Calculated properties

* Sn₂SCl₂ (#11): r2SCAN+rVV10 formation energy -0.86 eV per atom
* NaCu4S4 (P-3m1): DFT (r2SCAN) formation energy -0.48 eV per atom
* Ga₂In₆Sr (#123): DFT (r2SCAN) formation energy -0.19 eV per atom
* USc₂Tl₂Se₆ (#12): r2SCAN+rVV10 formation energy -1.46 eV per atom
* ordered Hf₀.₅Zr₀.₅Co (#123): DFT (r2SCAN) formation energy -0.36 eV per atom
* Sn₂Ni₄MgY (#166): DFT (r2SCAN) formation energy -0.32 eV per atom
* C₅H₇Cl₃N₂O (#14): r2SCAN+rVV10 formation energy -0.38 eV per atom
* LaPdCuAl5 (Imm2): DFT (r2SCAN) formation energy -0.59 eV per atom
* VIn₂F₄ (#139): r2SCAN+U formation energy -2.25 eV per atom
* AlCu₄Zr₅ (#123): DFT (r2SCAN) formation energy -0.18 eV per atom
* Nb₂Ag₂BaO₇ (#44): DFT (r2SCAN) formation energy -2.31 eV per atom
* InZn₂Ir₂NiZr₃ (#38): DFT (r2SCAN) formation energy -0.67 eV per atom
* Ni₂La₃Ge₇ (#65): DFT (r2SCAN) formation energy -0.68 eV per atom
* CuSbS2 (Cc): DFT (r2SCAN) formation energy -0.29 eV per atom; vs expt.: CuSbS2 (Pnma): formation enthalpy = -126.9 kJ/mol (powder, 298 K, EMF with a Cu+ solid electrolyte)
* GaNi₄Ge₃ (#26): DFT (r2SCAN) formation energy -0.28 eV per atom
* PdCoAs₆ (#12): DFT (r2SCAN) formation energy -0.22 eV per atom